[MACE-MPA-0 (machine-learned potential)] RhCoNi2Cu2 (Cm): lowest optical-branch frequency at the BZ center (negative for an imaginary mode) = 112.3 cm^-1
[vdW-DF-C09] Sc3Pd2Al3Ga (P-6): ΔEf = -0.81 eV/atom
[vdW-DF2] AsSe₂ (C2/m): calculated band-gap energy = 0.51 eV
[r2SCAN] MgPb₃S₂SeTe (P1), 0.5 GPa: calculated Eg (direct) = 1.412 eV
[r2SCAN+rVV10] C₁₄H₁₀N₄O₄ (P1̄), 1 GPa: average volume per atom = 9.4 A^3/atom [experiment: C14H10N4O4 (P-1) at ambient pressure: volume = 10.53 Å³/atom (298 K, diffraction)]
[PBEsol] PbPd₅Sn (P4/mmm), uniaxially strained by -1% along [001]: density of electronic states g(E) within roughly 0.2 eV on either side of the Fermi level = 0.236 states/eV per atom, energy difference ΔE with respect to the unstrained lattice = 0.528 meV atom⁻¹, σ (uniaxial, tension positive) = -0.888 GPa
[HSE06] Fe₃N₂ (I4/mmm), collinear AFM, moments changing sign from one (100) plane to the next: largest local magnetic moment (spin contribution) = 3.719 Bohr magnetons
[HSE06] TiSi2-type Al₂Ru, uniaxially strained by +2.4% along [010]: a-axis length = 4.675 Å, cell parameter along the b axis = 8.157 Å, c-axis lattice parameter = 8.712 Å, density = 6.199 g cm⁻³, average nearest-neighbour interatomic distance = 2.554 Å, min. Ru–1NN distance = 2.554 Å [experiment: Al2Ru (orthorhombic TiSi2 type, Fddd): a = 8.011, b = 4.716, c = 8.788 Å (ceramic, powder XRD, on the paper's own axes); unstrained Al2Ru (Fddd): density = 6.206 g/cm³ (X-ray)]
[HSE06] HfN₂W (P6̄), -0.8% isotropic strain within the (101̄0) plane: density of electronic states g(E) within roughly 0.4 eV on either side of the Fermi level = 0.102 states/eV per atom
[TASK] O₆Pb₂TiZr (P4/mmm) (remark: doubtful): electron effective mass m* = 0.87 m₀
[HSE06] Si3Ge5 (R3m), -1.5% biaxial strain in the (0001) plane: (0001) out-of-plane strain = 0.556 %
[LDA] BaCoHO₂ (P4/mmm): density of electronic states g(E) within roughly 0.2 eV on either side of the Fermi level = 0.657 states/eV per atom, electron spin polarization in an energy window around EF = -63.50 %, largest local magnetic moment (spin contribution) = 1.420 Bohr magnetons
[PBEsol] AgCr₂O₈Sc (I4̄m2), 12 GPa (remark: doubtful: the gap is so narrow that the bands may be inverted): electron effective mass m* = 1.20 m₀
[r2SCAN] MgO₆W₂ (P3̄1m): 589 nm reflectivity = 8.925 %, refractive index at a wavelength of 589 nm = 1.618, extinction coefficient k at 589 nm = 0.503, refractive index at a wavelength of 193 nm = 1.641, extinction coefficient k at 193 nm = 0.608
[PBEsol+D3(BJ)] C₆H₆S₆ (P2₁/c) (remark: doubtful: it includes the strain energy of another functional's geometry): ΔEf = 0.05 eV/atom
[r2SCANh] AsCl₅ (C2/m), 1.5 GPa: calculated band-gap energy = 2.25 eV
[rVV10] C₁₀H₆Br₂AuI₄N₂ (P1̄): average volume per atom = 18.0 A^3/atom
[r2SCAN] Co₇Ti (Fm3̄m) (remark: doubtful): net spin moment = 1.30 μ_B/atom
[optB86b-vdW] F₆SnTi (Fm3̄m): average volume per atom = 19.4 A^3/atom
[PBEsol] Lu₄Sb₃Se (Pmm2): ΔEf = -1.13 eV/atom
[rVV10] ClH₃Sn (Cmc2₁): average volume per atom = 17.5 A^3/atom
[r2SCAN] AlAs₂Ga₅Sb₄ (Cm): electron effective mass m* = 0.04 m₀
[PBEsol] BaBiHgK (F4̄3m): elastic stiffness constant C44 = 17.46 GPa, polycrystalline Poisson's ratio ν (Hill average) = 0.243, speed of sound (longitudinal, polycrystalline) = 2.535 km/s, polycrystalline shear wave velocity = 1.477 km/s, Debye temperature from elastic constants = 148.6 K
[LDA] MgHg3S4 (R3m), +1.5% biaxial strain in the (11-20) plane: energy difference ΔE with respect to the unstrained lattice = 2.564 meV atom⁻¹, direction-averaged in-plane stress σip (positive for tension) = 1.130 GPa